Calculated properties

r²SCAN predicts that zinc-blende InP [F-43m] (-2.25% uniaxial strain along [110]) (remark: without LO-TO splitting) has a highest zone-center phonon of 301 cm⁻¹. Experimentally, unstrained InP (zinc blende, F-43m) has a highest zone-centre phonon of 302 cm⁻¹ (confocal micro-Raman).
PBEsol gives Au$_4$AgIn$_2$Sn [Pmm2, orthorhombic] a volume of 20 Å³ per atom.